Calculated properties

CrHg₃ in I4/mmm, No. 139 was studied in DFT (r2SCAN) (remark: not the ground state), where its volume equals 21.4 Å³ per atom.

cadmium aluminate in R3m, No. 160 was studied in DFT (PBEsol), where its volume equals 10.6 Å³ per atom.

Ti₄AlPbC₂ in P-6m2, No. 187 was studied in DFT (r2SCAN), where its volume equals 14.7 Å³ per atom.

ZrNbVN₃ in Imm2, No. 44 was studied in DFT (PBEsol), where its volume equals 10.3 Å³ per atom.

Ti₂Co₄CuNi in P4/mmm, No. 123 (P = 10 GPa) was studied in DFT (r2SCAN) (remark: doubtful), where its volume equals 11.1 Å³ per atom.

Mg₂Y₆N in Fm-3m, No. 225 (-1.6% biaxial strain parallel to (001)) was studied in hybrid DFT (HSE06), where its volume equals 26.4 Å³ per atom.

Within r2SCAN+rVV10, Si2H2Cl4 in P21/c is found to have a volume of 22.6 Å³ per atom.

Al₅N₂P₂Sb in I-4m2, No. 119 was studied in DFT (r2SCAN), where its volume equals 16.9 Å³ per atom.

Within PET-OMat-S (machine-learned potential), orthorhombic antiperovskite Ca₃SiO in Pnma, No. 62 (P = 3 GPa) is found to have a volume of 20.2 Å³ per atom. Measurements on Ca3SiO (Pnma) at ambient pressure find a volume of 20.98 Å³/atom (diffraction).

CdCuZn₂O₄ in P2/m, No. 10 was studied in DFT (PBEsol), where its volume equals 10.6 Å³ per atom.

LaScO₂Se in Cmcm, No. 63 (+1.2% [100] uniaxial strain) was studied in hybrid DFT (HSE06), where its volume equals 18.1 Å³ per atom.

ordered Hf₀.₂₅Zr₀.₂₅Ti₀.₅SSe in C2/m, No. 12 (P = 1 GPa) was studied in r2SCAN+D3(BJ), where its volume equals 21.6 Å³ per atom.

Within rVV10, ordered Hf₀.₅Zr₀.₅SSe in Cm, No. 8 is found to have a volume of 24.4 Å³ per atom.

Within optPBE-vdW, Hg₄SnSe₂Te₃ in R-3m, No. 166 is found to have a volume of 28.4 Å³ per atom.

In2Ga2P3Sb in Cm was studied in DFT (PBEsol), where its volume equals 24.8 Å³ per atom.

Within DFT (PBEsol), Ag2Sn2SiGeSe8 in C2 (-2% biaxial strain in the (010) plane) is found to have a volume of 27.7 Å³ per atom.

TiSHCl in R3m (+1.6% biaxial strain in the (0001) plane) was studied in r2SCAN+D3(BJ), where its volume equals 14.9 Å³ per atom.

Nb6AlGa in P-4m2 was studied in DFT (r2SCAN), where its volume equals 17.3 Å³ per atom.

Within r2SCAN+rVV10, K₂TiN₂ in P-3m1, No. 164 (-1.2% biaxial strain parallel to (0001)) is found to have a volume of 17.8 Å³ per atom.

Cu₃IrIn₈ in Pm-3m, No. 221 was studied in DFT (PBEsol), where its volume equals 20.6 Å³ per atom.

Within DFT (PBEsol), Ga₂PN in Pmc2₁, No. 26 is found to have a volume of 15.3 Å³ per atom.

CSe2 in Pa-3 (at 6 GPa) was studied in r2SCAN+rVV10, where its volume equals 21.9 Å³ per atom.

Within SevenNet-l3i5 (machine-learned potential), manganese metal in Pm-3n, No. 223 is found to have a volume of 11.1 Å³ per atom. Experimentally, Mn (I-43m) has a volume of 12.21 Å³/atom (298 K, diffraction).

NbSbO₅ in P4/nmm, No. 129 was studied in hybrid DFT (HSE06), where its volume equals 14.2 Å³ per atom.